Simulation summary

Compound & Space group & System & Theory & Remark & Enthalpy of formation [eV/atom] & experiment \\
\hline
monoclinic C2 N5 Ti7 & C2/m, no. 12 & C2/m configuration, 48% heteroatomic pairs & optB88-vdW & doubtful: it includes the strain energy of another functional's geometry & -1.73 & - \\
orthorhombic C1 Hf2 N4 Nb3 & Immm, no. 71 & - & PW91 & doubtful: it includes the strain energy of another functional's geometry & -1.22 & - \\
CuSe & F-43m & - & DFT-LDA & - & -0.10 & CuSe (α, P63/mmc): formation enthalpy = -39.5 kJ/mol, or -0.205 eV/atom (298.15 K, direct synthesis calorimetry) \\
fluorite CdF2 & Fm-3m & - & PET-MAD-S 1.6 (machine-learned potential) & - & -2.52 & formation enthalpy = -700.4 kJ/mol, or -2.42 eV/atom (298 K, fluorine bomb calorimetry) \\
tetragonal Co10 Ho4 Na1 P10 & I4/m, no. 87 & - & DFT (PBE) & - & -0.94 & - \\
hexagonal Cu1 P1 Sr1 & P6₃/mmc, no. 194 & - & r2SCAN meta-GGA & doubtful: it includes the strain energy of another functional's geometry & -0.94 & - \\
hexagonal ZnGeN₂ (zinc germanium nitride) & P6̄m2, no. 187 & - & PET-OMAD-S (machine-learned potential) & - & 0.18 & - \\
DyCo12Ga & Fm-3c & - & DFT (PBE) & - & -0.06 & - \\
cubic barium titanate & Pm3̄m, no. 221 & - & revPBE & doubtful: it includes the strain energy of another functional's geometry & -2.88 & BaTiO3 (P4mm): formation enthalpy = -1660 kJ/mol (298 K, Barin's thermochemical tables) \\
Hf4Ta3 & Imm2 & - & DFT (PBE) & - & 0.19 & - \\
rhombohedral Mg1 S5 Zn4 & R3m, no. 160 & - & PBE+D3 & doubtful: it includes the strain energy of another functional's geometry & -1.00 & - \\
monoclinic Co2 S1 Se1 & P2₁/m, no. 11 & - & DFT (PBE) & - & -0.25 & - \\
orthorhombic Bi2 Ge1 Se2 Te2 & Imm2, no. 44 & - & SevenNet-l3i5 (machine-learned potential) & - & -0.17 & - \\
TiSiC2 & Pm & - & DFT (PBE) & - & -0.14 & - \\
tetragonal Si2 Ta1 Zr1 & P4/mmm, no. 123 & - & r2SCAN meta-GGA & - & -0.38 & - \\
tetragonal Ba2 Hf1 O6 Zr1 & P4/mmm, no. 123 & - & DFT-LDA & - & -3.70 & - \\